Computed values

CoAgAl2 (P4/mmm), spins alternating (001) planes by DFT (PBEsol) → average DOS within approximately ±0.4 eV of the Fermi level 0.377 states/eV per atom, max. atomic spin moment m_s 0.536 μB, ΔE vs. the FM-initialized calculation -2.53 meV per Co atom
FeSn2 (Fmmm), +2% uniaxial strain along [001] by DFT (PBE) → average DOS within approximately ±0.4 eV of the Fermi level 0.589 states/eV per atom, max. atomic spin moment m_s 1.907 μB, ΔE vs. the undeformed cell 3.828 meV per atom, applied uniaxial stress (σ > 0 for tension) 3.058 GPa; vs experimental value: unstrained FeSn2 (I4/mcm): ordered moment 1.7 μB (for Fe, at 5 K)
HfZr2CN2 (C2/m) by DFT (r2SCAN) → average DOS within approximately ±0.4 eV of the Fermi level 0.260 states/eV per atom
W2CoPtP2 (Pmn21), -0.5% biaxial strain in the (001) plane by revPBE → average DOS within approximately ±0.4 eV of the Fermi level 0.611 states/eV per atom
TaW2MoS8 (Pmm2) by r2SCAN+rVV10 → average DOS within approximately ±0.4 eV of the Fermi level 0.246 states/eV per atom
FePtNi2 (Pmm2), [100] axis strained by +1.5%, remaining dimensions unchanged by DFT (PBEsol) → average DOS within approximately ±0.4 eV of the Fermi level 0.949 states/eV per atom, spin polarisation in the vicinity of the Fermi level -53.54 %, max. atomic spin moment m_s 3.054 μB, ΔE vs. the undeformed cell 2.498 meV per atom, applied uniaxial stress (σ > 0 for tension) 4.787 GPa
Ti4CoAl7 (Imm2) by DFT (PBE) → average DOS within approximately ±0.4 eV of the Fermi level 0.626 states/eV per atom
Cd3Zn3S5Se (Pmm2), at 8 GPa by DFT (r2SCAN) (remark: doubtful) → average DOS within approximately ±0.4 eV of the Fermi level 0.049 states/eV per atom
Ga2PBr (P3m1), on the lattice of Ga2PCl by rev-vdW-DF2 → average DOS within approximately ±0.4 eV of the Fermi level 0.158 states/eV per atom
WIrO4 (Pmmm) by DFT (r2SCAN) → average DOS within approximately ±0.4 eV of the Fermi level 0.464 states/eV per atom
LaIr3 (R-3m) by SCAN → average DOS within approximately ±0.4 eV of the Fermi level 0.769 states/eV per atom
TaWMo2Te8 (P3m1) by DFT (r2SCAN) → average DOS within approximately ±0.4 eV of the Fermi level 0.233 states/eV per atom
B2 PdMn (Pm-3m), (110)-plane biaxial strain: +3%, cell clamped out of plane by DFT (PBEsol) → average DOS within approximately ±0.4 eV of the Fermi level 0.591 states/eV per atom, max. atomic spin moment m_s 3.881 μB, average in-plane stress (tensile positive) 8.376 GPa; vs experimental value: unstrained PdMn (P4/mmm): ordered moment 4.4 μB (for Mn, neutron diffraction)
Ti2Nb3VN6 (P3m1), under biaxial strain of +3% in the (0001) plane by rSCAN → average DOS within approximately ±0.4 eV of the Fermi level 0.540 states/eV per atom
NbV3Se8 (C2/m) by DFT (PBEsol) → average DOS within approximately ±0.4 eV of the Fermi level 0.577 states/eV per atom, spin polarisation in the vicinity of the Fermi level 30.64 %, max. atomic spin moment m_s 1.251 μB
KZn13 (Fm-3c) by BLYP → average DOS within approximately ±0.4 eV of the Fermi level 0.166 states/eV per atom
ScTaInC (P3m1), P3m1 chemical order, 33% hetero-pairs by LAK → average DOS within approximately ±0.4 eV of the Fermi level 0.268 states/eV per atom
elemental phosphorus (Cmce) by SCAN → average DOS within approximately ±0.4 eV of the Fermi level 0.050 states/eV per atom
Co3Al (P-3m1) by DFT (PBE) → average DOS within approximately ±0.4 eV of the Fermi level 0.993 states/eV per atom, max. atomic spin moment m_s 1.744 μB
Li2AgF6 (Cmmm) by DFT (PBEsol) → average DOS within approximately ±0.4 eV of the Fermi level 0.700 states/eV per atom, E − E(P42/mnm ordering) 73.26 meV per atom
Ti5NbC3N3 (Cm) by DFT (PBEsol) → average DOS within approximately ±0.4 eV of the Fermi level 0.325 states/eV per atom
Nb4CN3 (Cmm2) by DFT (LDA) → average DOS within approximately ±0.4 eV of the Fermi level 0.340 states/eV per atom
Ga3Te4 (Fd-3m) by DFT (PBE) → average DOS within approximately ±0.4 eV of the Fermi level 0.325 states/eV per atom
NbZr2GeO8 (P-4m2) by DFT (PBE) (remark: doubtful) → average DOS within approximately ±0.4 eV of the Fermi level 0.206 states/eV per atom